With revPBE, we obtain for ordered In₀.₅Al₀.₅As₀.₅Sb₀.₅ [R3m, no. 160] a cell volume per atom of 30.3 Å^3/atom.
Calculations on Er₂Mn₅Fe₆Co₆ [R3̄m, no. 166] with PBE yield an a-axis lattice constant of 8.355 Å and a unit-cell parameter c of 12.09 Å.
Calculations on Cu₂SnS₃ [Cc, no. 9] (-3.6% strain along the [010] axis, no transverse cell relaxation) with PBEsol yield a strain energy per atom of 10.60 meV atom⁻¹ and a σ_uniaxial (tensile > 0) of -4.660 GPa.
With PBEsol, we obtain for FeTaO₂Se₂ [P2/m, no. 10] (ε_[001] = +1.5%, uniaxial) a mean density of states in a window of roughly ±0.4 eV centred on E_F of 0.522 states/eV per atom, a maximum site-projected spin moment of 3.081 μB, a strain energy per atom of 0.910 meV atom⁻¹ and a σ_uniaxial (tensile > 0) of 1.294 GPa.
Calculations on h-BN [P6₃/mmc, no. 194] with LDA yield an electron effective mass m* of 0.50 m_0.
Calculations on 1T-TaS₂ [P3̄m1, no. 164] with LDA yield a cell volume per atom of 17.7 Å^3/atom. Experimentally, TaS2 (Fmm2) has a volume of 35.06 Å³/atom (diffraction).
Calculations on GaAlN2 [P3m1] with SCAN yield a cell volume per atom of 10.9 Å^3/atom.
Calculations on cubic SrRuO3 [Pm-3m] (at 2.5 GPa) with HSE06 yield a maximum site-projected spin moment of 1.122 μB. In experiments on SrRuO3 (perovskite, Pnma) at ambient pressure, the ordered moment is 1.4 μB (for Ru, neutron diffraction).
With r2SCAN, we obtain for ordered Cs₀.₅Rb₀.₅SrCl₃ [Amm2, no. 38] ((001) plane strained biaxially by +1%) a strain energy per atom of 0.489 meV atom⁻¹ and an average of the two in-plane principal stresses (tension taken as positive) of 0.262 GPa.
With PET-OMat-S (machine-learned potential), we obtain for ordered In₀.₇₅Ga₀.₂₅Sb [P4̄3m, no. 215] a cell volume per atom of 34.9 Å^3/atom.
With LDA, we obtain for ordered In₀.₅Al₀.₅Sb₀.₂₅P₀.₂₅As₀.₅ [P1, no. 1] (ordered, space group P1, 56% unlike pairs) a calculated E_g of 0.41 eV.
Calculations on Nb₃Mo₃Al₂ [R32, no. 155] ((0001) plane strained biaxially by +1%) with PBE yield a cell volume per atom of 16.7 Å^3/atom.